Sc4SSeTe4 in Pm, No. 6 was studied in HSE06+D3(BJ), where its calculated smallest valence-to-conduction band gap at the same k-point equals 1.351 eV. Within HSE, PtCs$_2$F$_4$Cl$_2$ in I4/mmm ([001] axis strained uniaxially by -1%) is found to have a calculated smallest valence-to-conduction band gap at the same k-point of 3.559 eV. Within GGA-PBEsol, ScZnCsF$_6$ in P312 is found to have a calculated smallest valence-to-conduction band gap at the same k-point of 5.571 eV. SnCsSb in R3m (keeping the RbSnSb lattice) was studied in vdW-DF2, where its calculated smallest valence-to-conduction band gap at the same k-point equals 0.456 eV. MgCaSe$_2$ in R$\bar{3}$m was studied in ωB97X, where its calculated smallest valence-to-conduction band gap at the same k-point equals 8.120 eV. Within r²SCAN+rVV10, BeZn4SSe4 in R3m is found to have a calculated smallest valence-to-conduction band gap at the same k-point of 2.247 eV. AuZn2AlTe4 in I-42m was studied in HISS, where its calculated smallest valence-to-conduction band gap at the same k-point equals 2.095 eV, its hole effective mass m$_h$* harmonically averaged over directions equals 0.321 m_e, its G$_H$ equals 25.26 GPa, its VRH Young's modulus equals 65.70 GPa, its C$_{11}$ equals 76.79 GPa and its C$_{12}$ equals 43.48 GPa. Within HSE, Zn$_2$SnPbTe$_4$ in I$\bar{4}$ is found to have a calculated smallest valence-to-conduction band gap at the same k-point of 1.720 eV and a hole effective mass m$_h$* harmonically averaged over directions of 0.598 m_e. InGa2AlO6 in R-3 was studied in r²SCAN, where its calculated smallest valence-to-conduction band gap at the same k-point equals 3.568 eV. TiAg$_2$Na$_2$S$_4$ in C222 was studied in HSE, where its calculated smallest valence-to-conduction band gap at the same k-point equals 2.722 eV and its hole effective mass m$_h$* harmonically averaged over directions equals 0.737 m_e. TiZrHf$_2$O$_8$ in Imm2 was studied in HSE, where its calculated smallest valence-to-conduction band gap at the same k-point equals 4.328 eV. Within QSGW, cubic ZrBaO$_3$ ([001] axis strained uniaxially by +1%) is found to have a calculated smallest valence-to-conduction band gap at the same k-point of 5.949 eV. Experiment gives unstrained ZrBaO3 (cubic perovskite, Pm-3m) a smallest direct gap of 5.3 eV (Gamma-Gamma). Se in P3121 (+1.5% shear strain between [11-20] and [0001]) was studied in vdW-DF2, where its calculated smallest valence-to-conduction band gap at the same k-point equals 0.729 eV. As measured, unstrained Se (P3221) has a smallest direct gap of 1.95 eV (at an unstated temperature). Within HSE, Ga$_2$AlPSb$_2$ in I$\bar{4}$m2 (keeping the AlGa$_2$PAs$_2$ lattice) is found to have a calculated smallest valence-to-conduction band gap at the same k-point of 1.048 eV. Within DD-RSH-CAM, ZnSrGeS$_4$ in I$\bar{4}$ is found to have a calculated smallest valence-to-conduction band gap at the same k-point of 4.040 eV. When ZnSrGeS4 (orthorhombic, Fdd2) is measured, the band gap is 3.63 eV. Within HSE, Rb4SSe in R-3m (on the lattice of K4SSe) is found to have a calculated smallest valence-to-conduction band gap at the same k-point of 3.460 eV. ZnCdCa$_2$Se$_4$ in Amm2 was studied in RS-DDH, where its calculated smallest valence-to-conduction band gap at the same k-point equals 2.980 eV. AlIn$_4$Sb$_4$As in Imm2 was studied in HSE, where its calculated smallest valence-to-conduction band gap at the same k-point equals 0.472 eV and its hole effective mass m$_h$* harmonically averaged over directions equals 0.077 m_e. Within HSE06+D3, YSI in Pmmn is found to have a calculated smallest valence-to-conduction band gap at the same k-point of 3.670 eV. Within r²SCAN+D4, HgCd$_2$MgS$_4$ in I$\bar{4}$2m (ε$_{biax}$ = +1% in the (001) plane, all other strains zero) is found to have a calculated smallest valence-to-conduction band gap at the same k-point of 1.540 eV. Within HSE, Al$_4$ZnAs$_4$S in R3m (+2.4% biaxial strain parallel to (0001)) is found to have a calculated smallest valence-to-conduction band gap at the same k-point of 2.239 eV. Within evGW0@r²SCAN, ZnTe in P6$_3$mc (at p = 4 GPa) is found to have a calculated smallest valence-to-conduction band gap at the same k-point of 2.954 eV. As measured, ZnTe (F-43m) at ambient pressure has a band gap of 2.3 eV (bulk). B1 AlN (-1.2% biaxial strain parallel to (001)) was studied in AM05, where its calculated smallest valence-to-conduction band gap at the same k-point equals 5.829 eV. In the lab, AlN (F-43m) shows a smallest direct gap of 5.93 eV (film, spectroscopic ellipsometry). Within HSE06+D3(BJ), GeGaAsSe in P3m1 (keeping the GeGaAsS lattice) is found to have a calculated smallest valence-to-conduction band gap at the same k-point of 1.468 eV. Within HSE, ZnGeO$_3$ in Pmma is found to have a calculated smallest valence-to-conduction band gap at the same k-point of 2.923 eV. Ca$_2$OTe in P4/nmm was studied in HSE, where its calculated smallest valence-to-conduction band gap at the same k-point equals 2.798 eV. Within AK13, BaB2HfO6 in R-3 (+1% uniaxial strain along [11-20]) is found to have a calculated smallest valence-to-conduction band gap at the same k-point of 5.700 eV. Within DSH, YNaO$_2$ in P6$_3$/mmc ([11$\bar{2}$0] axis strained uniaxially by -1%) is found to have a calculated smallest valence-to-conduction band gap at the same k-point of 7.394 eV. HgAgPSe$_4$ in Pc was studied in DD-RSH-CAM, where its calculated smallest valence-to-conduction band gap at the same k-point equals 2.086 eV. Within WC, 6H-SiC in P6$_3$mc (ε$_{biax}$ = +2.4% in the (0001) plane, all other strains zero) is found to have a calculated smallest valence-to-conduction band gap at the same k-point of 3.040 eV. Experimentally, unstrained SiC (cubic, F-43m) has a smallest direct gap of 6.0 eV (300 K). Sr2PbS4 in P21/m was studied in HSE, where its calculated smallest valence-to-conduction band gap at the same k-point equals 2.134 eV and its hole effective mass m$_h$* harmonically averaged over directions equals 0.656 m_e. LaSi$_2$NbO$_8$ in I$\bar{4}$m2 was studied in TASK, where its calculated smallest valence-to-conduction band gap at the same k-point equals 3.062 eV.